Simulation summary

indium trichloride, sheet by r²SCANh -> calculated energy band gap 5.16 eV
tantalum tungsten molybdenum silicide (TaWMo₂Si₈) (Pmmm), +1.5% biaxial strain in the (100) plane by PET-OMat-S (machine-learned potential) -> average volume per atom 14.2 Å3/atom
InGa₄P₃As₂ (R3m) by AM05 -> direction-averaged hole mass mh (harmonic mean) 0.140 m₀
cesium yttrium silver fluoride (Cs₂YAgF₆) (Fm3̄m), +1.5% biaxial strain in the (110) plane by r2SCAN meta-GGA (remark: doubtful) -> direction-averaged hole mass mh (harmonic mean) 2.578 m₀
Ge3Si3N8 (C2), +1.2% uniaxial strain along [001] by DFT-LDA -> longest Si bond length in the first coordination shell 1.754 Å, strain averaged over the two transverse directions -0.445 %
copper cadmium tin oxide (Cu₂CdSnO₄) (P312) by DFT-LDA -> density of states N(E) averaged over approximately EF ± 0.4 eV 0.180 states/eV per atom
Mg3Be3Zn2S8 (C2/m), at 8 GPa by DFT (PBE) -> average volume per atom 14.5 Å3/atom
tantalum niobium silicide (Ta₂NbSi₆) (C222), -1.5% biaxial strain in the (001) plane by CHGNet 0.3.0 (machine-learned potential) -> average volume per atom 14.5 Å3/atom
4H-germanium (P6₃/mmc), -3% biaxial strain in the (10-10) plane by DFT (PBEsol) -> average volume per atom 22.0 Å3/atom [measured: unstrained Ge (Fd-3m): volume = 22.64 Å³/atom (298 K, diffraction)]
wurtzite Si₀.₅Ge₀.₅ by DFT (PBEsol) -> minimum optical phonon frequency ω_min at the Γ point (imaginary modes negative) 66.16 1/cm
O3I, sheet by r2SCAN meta-GGA -> electron affinity 6.15 eV
ordered Hf₀.₇₅Ti₀.₂₅O₂ (P4̄3m) by DFT (PBEsol) -> lattice parameter along the a axis 5.014 Å, density ρ 9.370 g/cc, average distance from each atom to its closest neighbor 1.988 Å
Sr2Pd2In (C2/c) by LAK -> density of states N(E) averaged over approximately EF ± 0.2 eV 0.359 states/eV per atom
rock-salt barium monoselenide (Fm3̄m) by r2SCAN meta-GGA -> VRH shear modulus G 23.11 GPa, E_VRH 57.78 GPa, elastic stiffness c11 88.53 GPa, elastic stiffness c12 13.49 GPa, elastic stiffness c44 16.53 GPa
tantalum niobium oxide (TaNbO₅) (Cm) by rSCAN -> calculated Eg (direct) 3.301 eV
barium lithium tin selenide (BaLi₂SnSe₄) (P4̄2c) by DFT (PBE) -> average volume per atom 28.8 Å3/atom
BN (P63/mmc), +3.6% biaxial strain in the (0001) plane, other dimensions held by rVV10 -> average distance from each atom to its closest neighbor 1.505 Å, min. B–1NN distance 1.505 Å, longest B bond length in the first coordination shell 1.505 Å
intermetallic AgCu₂Al (R3̄m), at 4 GPa by r2SCAN meta-GGA -> density of states N(E) averaged over approximately EF ± 0.2 eV 0.260 states/eV per atom
WC-type hafnium monosulfide by revPBE -> average volume per atom 17.5 Å3/atom
MnNiAsBr (P3m1), at 12 GPa by DFT (PBEsol) -> magnetization M 0.70 μB/atom
intermetallic Sc₂ZnAl (P4/mmm) by PW91 -> density of states N(E) averaged over approximately EF ± 0.2 eV 0.636 states/eV per atom, mean Fermi velocity ⟨vF⟩ 3.183 10⁵ m/s
titanium ruthenium oxide (TiRuO₃) (R3̄) by DFT (PBE) -> E_f -1.84 eV per atom
Co3PbN (Pm-3m) by WC -> density of states N(E) averaged over approximately EF ± 0.2 eV 0.953 states/eV per atom, spin polarization near the Fermi level -23.33 %, largest single-site spin moment (m_max) 0.930 μB
Mg₂SnGeO₆ (R3) by r2SCAN meta-GGA -> average volume per atom 10.3 Å3/atom